Computed values

HSE06 hybrid DFT gives Sc2HfO5 (Cmc2_1) a calculated band gap of 6.50 eV.
In the lab, SrIn2O4 (Pnma) shows a band gap of 3.6 eV (tunnel structure). HSE06 hybrid DFT predicts that CaFe2O4-type strontium indium oxide has a calculated band gap of 3.52 eV.
rev-vdW-DF2 predicts that Er2SI2 (R-3m) (remark: 4f levels left out) has a calculated band gap of 0.00 eV.
HSE06 hybrid DFT gives BaCaTe4 (P4/nbm) a calculated band gap of 0.87 eV.
r²SCAN+rVV10 gives BaPd2Sn (Pnma) a calculated band gap of 0.00 eV.
In the lab, BiSbTeSe2 (tetradymite solid solution, R-3m) shows a band gap of 0.3 eV (77 K, scanning tunneling spectroscopy). HSE06 hybrid DFT predicts that BiSbTeSe2 (R3m) has a calculated band gap of 0.73 eV.
HSE06 hybrid DFT predicts that GeSb2Se4 (R3m) has a calculated band gap of 0.33 eV.
HSE06 hybrid DFT gives SrSmGa3O7 (Cmm2) (remark: 4f levels left out) a calculated band gap of 4.98 eV.
r2SCAN meta-GGA predicts that L12 Pt3Ag (Pm-3m) has a calculated band gap of 0.00 eV.
Experiment gives Cu2SiS3 (Cc) a band gap of 2.56 eV (powder). DD-RSH-CAM with spin-orbit coupling gives monoclinic Cu2SiS3 a calculated band gap of 2.98 eV.
r²SCANh predicts that LaZrSbO6 (Pna2_1) has a calculated band gap of 5.12 eV.
HSE06 hybrid DFT predicts that BiScS3 (Pnma) has a calculated band gap of 2.17 eV.
TASK gives 2H delafossite copper(I) aluminate a calculated band gap of 2.75 eV.
HSE06 hybrid DFT gives NaInCl3 (P-31m) a calculated band gap of 3.99 eV.
HSE06 hybrid DFT gives CsNa2BN2 (I4/mmm) a calculated band gap of 3.59 eV.
HSE06 hybrid DFT gives SnH6S2Cl6 (P2_13) a calculated band gap of 3.87 eV.
G0W0 with spin-orbit coupling gives Cs2Mg3SnP4 (Ibam) a calculated band gap of 2.70 eV.
Measurements on LiInTe2 (I-42d) find a band gap of 1.46 eV (chalcopyrite). DD-RSH-CAM with spin-orbit coupling predicts that chalcopyrite lithium indium ditelluride (I-42d) has a calculated band gap of 2.48 eV.
HSE06 hybrid DFT predicts that Na2MgGeO4 (Pc) has a calculated band gap of 5.14 eV.
HSE06 hybrid DFT predicts that AgCu2PS4 (I-4) has a calculated band gap of 2.18 eV.
r²SCAN+rVV10 predicts that BaTeS3 (Pnma) has a calculated band gap of 2.10 eV.
DD-RSH-CAM with spin-orbit coupling gives Be2Si2As3P (C2) a calculated band gap of 1.58 eV.
As measured, ZnS0.5Te0.5 (alloy) has a band gap of 2.36 eV. HSE06 hybrid DFT predicts that Zn2TeS (P-4m2) has a calculated band gap of 1.88 eV.
r2SCAN meta-GGA gives La7Rh5 (C2/m) a calculated band gap of 0.00 eV.
HSE06 hybrid DFT predicts that palladium(II) oxide chloride (Pd2OCl2) (I4_1/amd) has a calculated band gap of 2.49 eV.
r2SCAN meta-GGA predicts that AgMg2F5 (Cmcm) has a calculated band gap of 2.78 eV.
HSE06 hybrid DFT predicts that K2Ga3 (I4/mmm) has a calculated band gap of 0.73 eV.
HSE06 hybrid DFT gives beta-mercury tetraborate a calculated band gap of 3.57 eV.
Measurements on LiMgBi (F-43m) find a band gap of 0.4 eV (antifluorite type). r2SCAN meta-GGA predicts that half-Heusler LiMgBi (F-43m) has a calculated band gap of 1.07 eV.
HSE06 hybrid DFT predicts that Pt3Se4 (R-3m) has a calculated band gap of 0.00 eV.
r2SCAN meta-GGA gives Sr3Pd2As3 (Cmcm) a calculated band gap of 0.00 eV.
Experiment gives La2Hf2O7 (pyrochlore, Fd-3m) an optical gap of 5.55 eV (film, indirect, annealed at 950 C, transmittance Tauc plot). G0W0 with spin-orbit coupling predicts that pyrochlore lanthanum hafnium oxide (Fd-3m) has a calculated band gap of 6.40 eV.